We ran r2SCAN+rVV10 on LaPS₄ (I4₁/acd) (remark: without LO-TO splitting) and found that its highest zone-center phonon is 589 cm-1. When HoSI (Pmmn) is calculated with r2SCAN+rVV10 (remark: without LO-TO splitting), the highest zone-center phonon is 318 cm-1. When SrMg₂WN₄ (Pmn2₁) is calculated with r2SCAN meta-GGA (remark: without LO-TO splitting), the highest zone-center phonon is 928 cm-1. When Zr₃Fe (C2/m) is calculated with r2SCAN meta-GGA (remark: without LO-TO splitting), the highest zone-center phonon is 208 cm-1. We ran r2SCAN meta-GGA on Y₃HfN₄ (Cmmm) (remark: without LO-TO splitting) and found that its highest zone-center phonon is 599 cm-1. When vacancy-ordered double perovskite Cs2SnCl6 (Fm-3m) is calculated with r2SCAN+rVV10 (remark: without LO-TO splitting), the highest zone-center phonon is 302 cm-1. In the lab, it shows a highest zone-centre phonon of 308 cm⁻¹ (vacancy-ordered double perovskite, powder, Raman spectroscopy). When ZnRuTeO₆ (P4₂nm) is calculated with r2SCAN meta-GGA (remark: without LO-TO splitting), the highest zone-center phonon is 751 cm-1. When Pd₁₃Te₃ (Fd3̄m) is calculated with r2SCAN meta-GGA (remark: without LO-TO splitting), the highest zone-center phonon is 200 cm-1. We ran r2SCAN meta-GGA on Ca₃Gd₄O₉ (R3) (remark: without LO-TO splitting) and found that its highest zone-center phonon is 642 cm-1. We ran r2SCAN meta-GGA on La3NiInS7 (P63) (remark: without LO-TO splitting) and found that its highest zone-center phonon is 355 cm-1. We ran r2SCAN meta-GGA on Lu₃IrO₇ (P2₁/m) (remark: has imaginary modes; without LO-TO splitting) and found that its highest zone-center phonon is 812 cm-1. When SrSc₂F₈ (C2/m) is calculated with r2SCAN meta-GGA (remark: without LO-TO splitting), the highest zone-center phonon is 494 cm-1.